norsethite BaMgC$_2$O$_6$ [#167]
functional: PBE0@PBE
theoretical band gap: 7.32 eV

InTaCl8 [P2], +1.5% biaxial strain in the (010) plane, other dimensions held
functional: HSE06@PBE
theoretical band gap: 4.19 eV

rhombohedral TaAsCl [#160], shear strain of +3.6% between the [1$\bar{1}$00] and [0001] directions
functional: PBE+D3(BJ)
theoretical band gap: 0.00 eV

triclinic Re$_3$S$_4$Cl [#2], -3% biaxial strain parallel to (001)
functional: PBE0@PBE
theoretical band gap: 2.26 eV

ZB InP, uniaxial strain ε = +1.6% along [001]
functional: GW (G0W0 from PBE)
theoretical band gap: 1.10 eV
experiment: unstrained InP (F-43m): band gap = 1.35 eV (300 K)

tetragonal ordered Ge$_{0.5}$Si$_{0.5}$S$_2$ [#82], +1% biaxial strain parallel to (001)
functional: HSE06@PBE
theoretical band gap: 3.45 eV

cubic SrMgHfTiO$_6$ [#216]
functional: HSEsol
theoretical band gap: 3.00 eV

rhombohedral ordered Ca$_{0.5}$Sr$_{0.5}$F$_2$ [#166]
functional: HSE06@PBE
theoretical band gap: 9.12 eV

tetragonal K$_2$SnBr$_6$ [#128]
functional: PW91
theoretical band gap: 1.56 eV

2H-GaSb
functional: DFT (r2SCAN)
theoretical band gap: 0.46 eV
experiment: GaSb (P63mc): band gap = 0.84 eV (nanostructure, monochromated valence EELS onset)

orthorhombic GeSi$_2$ [#44], +1.6% biaxial strain parallel to (001)
functional: GFN1-xTB (tight binding)
theoretical band gap: 0.26 eV

Sc2GaAlO6 [Cm], at 5 GPa
functional: PBE0
theoretical band gap: 6.38 eV

orthorhombic BaSrZrTiO$_6$ [#25], uniaxial strain ε = -0.8% along [001]
functional: vdW-DF-cx
theoretical band gap: 2.31 eV

CuAu-type CuInTe$_2$, under 2 GPa
functional: PBEsol0
theoretical band gap: 1.09 eV
experiment: CuInTe2 (I-42d) at ambient pressure: band gap = 1.06 eV

hexagonal Ca$_2$PH [#187], under 6 GPa
functional: DFT (r2SCAN)
theoretical band gap: 1.67 eV

Sc2InAlN4 [I-4m2], -0.8% biaxial strain in the (100) plane
functional: GW (G0W0 from PBEsol)
theoretical band gap: 2.66 eV

tetragonal PbIBr [#129]
functional: WC
theoretical band gap: 1.44 eV

orthorhombic ordered CdSe$_{0.5}$Te$_{0.5}$ [#26]
functional: PBE+D3
theoretical band gap: 0.60 eV

PtCuAsS2 [Cmc21], +2.4% uniaxial strain along [010]
functional: optB88-vdW
theoretical band gap: 0.00 eV

K2LiBiCl6 [P4/mmm]
functional: HSE06@PBE
theoretical band gap: 2.03 eV

Ni11Ge2Te4 [P4mm], at 4 GPa
functional: vdW-DF2
theoretical band gap: 0.00 eV

trigonal Li$_2$AgHF$_2$ [#164], -3% biaxial strain parallel to (0001)
functional: WC
theoretical band gap: 0.00 eV

tetragonal Ge$_3$Si$_2$C [#119]
functional: DFT-LDA
theoretical band gap: 0.00 eV

marcasite-type RuSb2 [Pnnm], +2% biaxial strain in the (001) plane, other dimensions held
functional: WC
remark: doubtful: the gap is so narrow that the bands may be crossed or inverted
theoretical band gap: 0.02 eV
experiment: unstrained RuSb2 (marcasite, Pnnm): band gap = 0.29 eV (single crystal, electrical resistivity)